Compound; Symmetry; System; Theory; Result
D019 Fe3Ga(10-10) slab; P63/mmc; -; r²SCAN; surface energy 1.75 J/m2
Al3Ru2; I4/mmm; pH: 7; a Pourbaix diagram (r2SCAN, with tabulated energies of ions and oxides); "driving force to decompose in water at pH 7 and 1.23 V 5.25 eV per atom; share of its atoms other than O and H that dissolve or leave as gas at pH 7 and 1.23 V 0.00 %; volume of the solids with oxygen that it turns into at pH 7 and 1.23 V, over its own 3.0"
D03 TaW3; -; -; r²SCAN; "mean ε2 of the transitions between bands from 800 to 2500 nm 32.6; mean absorption of a small sphere in water from 700 to 1350 nm 4.4 μm² per μm³; mean absorption of a small sphere in water from 400 to 700 nm 12.0 μm² per μm³"
BaCo2Ge2; I4/mmm; -; r²SCAN; "density 6.59 g/cm³; energy above competing phases 53 meV/atom; cohesive energy 4.18 eV/atom; states at Fermi level 0.29 per eV per atom"
DyP; Fm-3m; -; r2SCAN+rVV10; bulk modulus 95 GPa
CuRu4Ta3(100) slab; Im-3m; -; r²SCAN; surface energy 2.89 J/m2
AgAlTe4Zn2; I-42m; -; HSE06+D3; net moment 0.00 μB/atom
Ca2HfO4; Pbam; (010) surface; r²SCAN; surface energy 1.33 J/m2